Simulation summary

formula	symmetry	case	theory	remark	result	experiment
C₅Si₄Ta	P3m1	-	PET-OMat-S (machine-learned potential)	doubtful: the cell is unstable against strain in DFT	G_VRH 126.3 GPa; E_VRH 313.3 GPa; C11 417.6 GPa; C12 97.38 GPa; C13 78.63 GPa; C33 466.7 GPa	-
rock-salt silver(I) bromide	Fm-3m	-	PBEsol	-	G_VRH 10.62 GPa; E_VRH 29.84 GPa; C11 78.56 GPa; C12 39.14 GPa; C44 6.83 GPa; Poisson's ratio (Voigt–Reuss–Hill average) 0.405	shear modulus = 8.8 GPa, Young's modulus = 24.7 GPa, C11 = 56.1 GPa (NaCl type, single crystal, 300 K), C12 = 34.14 GPa (195 K), C44 = 7.25 GPa (cubic, single crystal, 298 K), Poisson's ratio = 0.398 (rock salt, 298 K, Hill average of single-crystal constants, ultrasonic pulse)
AlLa₂Y	I-4m2	-	PET-MAD-S 1.6 (machine-learned potential)	doubtful: the cell is unstable against strain in DFT	G_VRH 21.43 GPa; E_VRH 55.52 GPa; C11 63.28 GPa; C12 42.53 GPa; C13 32.74 GPa; C33 64.65 GPa	-
Br₂CdCs₄Hg	Amm2	-	PET-MAD-S 1.6 (machine-learned potential)	-	G_VRH 5.00 GPa; E_VRH 12.39 GPa; highest Γ-point phonon frequency of the simulation cell 111.8 1/cm; ΔH_mix relative to Cs₂HgBr (Cmcm) and Cs₂CdBr (Cmcm) -4.570 meV/atom; Poisson's ratio (Voigt–Reuss–Hill average) 0.239; longitudinal sound velocity vl (polycrystalline) 1.889 km/s	-
AgLaMgPd	R3m	-	SevenNet-0 (machine-learned potential)	-	G_VRH 16.32 GPa; E_VRH 45.01 GPa; C11 92.64 GPa; C12 54.27 GPa; C13 54.97 GPa; C33 62.65 GPa	-
Cl₂La₂O₆SSe	Pm	-	PBEsol	-	G_VRH 12.60 GPa; E_VRH 34.20 GPa; highest Γ-point phonon frequency of the simulation cell 981.3 1/cm; ΔH_mix relative to LaSeO₃Cl (P21/m) and LaSO₃Cl (P21/m) 0.834 meV/atom; Poisson's ratio (Voigt–Reuss–Hill average) 0.357; longitudinal sound velocity vl (polycrystalline) 4.087 km/s	-
LiPbRhZr	F-43m	-	PBEsol	-	G_VRH 58.86 GPa; E_VRH 152.9 GPa; C11 178.7 GPa; C12 101.2 GPa; C44 77.85 GPa	-
HfLuO₆Sb	P312	-	SevenNet-0+D3(BJ) (machine-learned potential)	-	G_VRH 71.09 GPa; E_VRH 184.1 GPa; C11 289.2 GPa; C12 140.3 GPa; C13 103.8 GPa; C33 158.4 GPa	-
Br₃Ca₃P	Pm-3m	-	PET-MAD-S 1.6 (machine-learned potential)	-	G_VRH 26.67 GPa; E_VRH 64.87 GPa; C11 91.51 GPa; C12 11.43 GPa; C44 20.20 GPa; Poisson's ratio (Voigt–Reuss–Hill average) 0.216	-
Pd₂YZn	P4/mmm	-	PET-OMat-S (machine-learned potential)	-	G_VRH 31.09 GPa; E_VRH 84.60 GPa; C11 123.4 GPa; C12 87.79 GPa; C13 85.88 GPa; C33 148.3 GPa	-
CdMgSe₄Zn₂	I-42m	-	PET-OMAD-S (machine-learned potential)	-	G_VRH 20.26 GPa; E_VRH 54.13 GPa; C11 69.98 GPa; C12 45.90 GPa; C13 46.93 GPa; C33 74.63 GPa	-
MgMoN₂	P6₃/mmc	at 12 GPa	PBEsol	-	G_VRH 224.8 GPa; E_VRH 544.7 GPa; C11 644.9 GPa; C12 203.4 GPa; C13 134.4 GPa	-
pyrite-type MgSe₂	Pa-3	-	PET-OMAD-S (machine-learned potential)	-	G_VRH 27.39 GPa; E_VRH 69.68 GPa; C11 91.13 GPa; C12 30.78 GPa; C44 25.68 GPa; highest Γ-point phonon frequency of the simulation cell 264.2 1/cm	-
Al₃CoIr₂	P4/mmm	-	PET-OMat-S (machine-learned potential)	-	G_VRH 117.0 GPa; E_VRH 295.8 GPa; C11 349.1 GPa; C12 137.9 GPa; C13 140.7 GPa; C33 343.9 GPa	-
Mo₃Ti₅	Im-3m	-	EAM (force field)	-	G_VRH 69.49 GPa; E_VRH 181.2 GPa; C11 212.0 GPa; C12 125.3 GPa; C44 95.33 GPa; Poisson's ratio (Voigt–Reuss–Hill average) 0.304	-
Ti2SnN	R3m	-	PET-OMat-S (machine-learned potential)	-	G_VRH 73.24 GPa; E_VRH 187.9 GPa; C11 228.6 GPa; C12 81.70 GPa; C13 109.2 GPa; C33 242.7 GPa	-
PoSe₄Te	C2	-	PET-MAD-S 1.6+D3(BJ) (machine-learned potential)	-	G_VRH 9.05 GPa; E_VRH 23.64 GPa; highest Γ-point phonon frequency of the simulation cell 207.7 1/cm; ΔH_mix relative to TeSe₂ (C2) and PoSe₂ (C2) 4.358 meV/atom; Poisson's ratio (Voigt–Reuss–Hill average) 0.306	-
CdSeTe₃Zn₃	Amm2	-	Stillinger-Weber (force field)	-	G_VRH 26.07 GPa; E_VRH 68.81 GPa; Poisson's ratio (Voigt–Reuss–Hill average) 0.320; longitudinal sound velocity vl (polycrystalline) 4.161 km/s; transverse elastic wave velocity in the polycrystal 2.142 km/s; θD from elastic constants 234.8 K	-
AlGa₂InSb₄	Amm2	-	PBEsol	-	G_VRH 26.03 GPa; E_VRH 66.28 GPa; highest Γ-point phonon frequency of the simulation cell 308.7 1/cm; ΔH_mix relative to In₃AlSb₄ (Amm2) and Ga₃AlSb₄ (Amm2) 10.89 meV/atom; Poisson's ratio (Voigt–Reuss–Hill average) 0.273; Vickers hardness HV from an empirical formula 3.930 GPa	-
ordered Ba₀.₅Sr₀.₅F₂	P4/mmm	1 + 1 superlattice	PBEsol	-	G_VRH 29.58 GPa; E_VRH 77.41 GPa; Poisson's ratio (Voigt–Reuss–Hill average) 0.309; longitudinal sound velocity vl (polycrystalline) 4.747 km/s; transverse elastic wave velocity in the polycrystal 2.498 km/s; θD from elastic constants 319.9 K	-
ordered GeS₀.₂Te₀.₈	R-3m	-	MACE-MPA-0 (machine-learned potential)	-	G_VRH 31.41 GPa; E_VRH 78.32 GPa; C11 91.52 GPa; C12 26.52 GPa; C13 39.13 GPa; C33 72.10 GPa	-
C₂NbSiTa₂	I4mm	-	MACE-MPA-0 (machine-learned potential)	-	G_VRH 64.78 GPa; E_VRH 176.7 GPa; C11 367.6 GPa; C12 183.1 GPa; C13 138.8 GPa; C33 304.9 GPa	-
AgBr₆Fr₂Lu	Fm-3m	-	PET-MAD-S 1.6 (machine-learned potential)	-	G_VRH 10.33 GPa; E_VRH 27.04 GPa; C11 38.98 GPa; C12 15.95 GPa; C44 9.60 GPa; Poisson's ratio (Voigt–Reuss–Hill average) 0.309	-
Ga₂I₆Sn	R3	-	SevenNet-0+D3(BJ) (machine-learned potential)	-	G_VRH 5.65 GPa; E_VRH 14.99 GPa; C11 25.90 GPa; C12 10.90 GPa; C13 9.47 GPa; C33 19.82 GPa	-
CdCu₂O₄Si	C2/m	-	PBEsol	-	G_VRH 49.76 GPa; E_VRH 134.2 GPa; Poisson's ratio (Voigt–Reuss–Hill average) 0.348; longitudinal sound velocity vl (polycrystalline) 5.991 km/s; transverse elastic wave velocity in the polycrystal 2.892 km/s	-
CdS₂SeTeZn₃	Cm	-	Stillinger-Weber (force field)	-	G_VRH 32.96 GPa; E_VRH 86.52 GPa; highest Γ-point phonon frequency of the simulation cell 425.2 1/cm; ΔH_mix relative to CdZn₃S₃Te (Cm) and CdZn₃Se₃Te (Cm) 1.560 meV/atom; Poisson's ratio (Voigt–Reuss–Hill average) 0.312; longitudinal sound velocity vl (polycrystalline) 4.897 km/s	-
AlGaIn₂Se₆	P1	-	PET-OMat-S (machine-learned potential)	-	G_VRH 14.77 GPa; E_VRH 36.03 GPa; highest Γ-point phonon frequency of the simulation cell 387.1 1/cm; ΔH_mix relative to InAlSe₃ (Cc) and InGaSe₃ (Cc) 0.321 meV/atom; Poisson's ratio (Voigt–Reuss–Hill average) 0.219; longitudinal sound velocity vl (polycrystalline) 2.985 km/s	-
Al₆NiRh₄Ru	I4/mmm	-	PET-OMat-S (machine-learned potential)	-	G_VRH 91.30 GPa; E_VRH 235.4 GPa; C11 317.3 GPa; C12 98.03 GPa; C13 146.2 GPa; C33 259.8 GPa	-
NPt₆Zn₂	P4/mmm	-	SevenNet-0 (machine-learned potential)	doubtful: it relaxed to a cell whose proportions differ from the given one's by over 8%	G_VRH 53.79 GPa; E_VRH 151.7 GPa; C11 574.7 GPa; C12 272.1 GPa; C13 168.3 GPa; C33 315.5 GPa	-
B₂STa₃	P6₃/mmc	-	MACE-MPA-0 (machine-learned potential)	-	G_VRH 134.0 GPa; E_VRH 338.9 GPa; C11 411.9 GPa; C12 138.9 GPa; C13 179.3 GPa; C33 340.7 GPa	-
V2CuGa	Pmmm	-	PET-MAD-S 1.6 (machine-learned potential)	-	G_VRH 60.10 GPa; E_VRH 161.4 GPa; Poisson's ratio (Voigt–Reuss–Hill average) 0.343; longitudinal sound velocity vl (polycrystalline) 5.772 km/s; transverse elastic wave velocity in the polycrystal 2.825 km/s; θD from elastic constants 402.1 K	-
H₆IrNaSr	F-43m	-	PBEsol	-	G_VRH 25.06 GPa; E_VRH 62.55 GPa; C11 75.42 GPa; C12 24.29 GPa; C44 24.73 GPa	-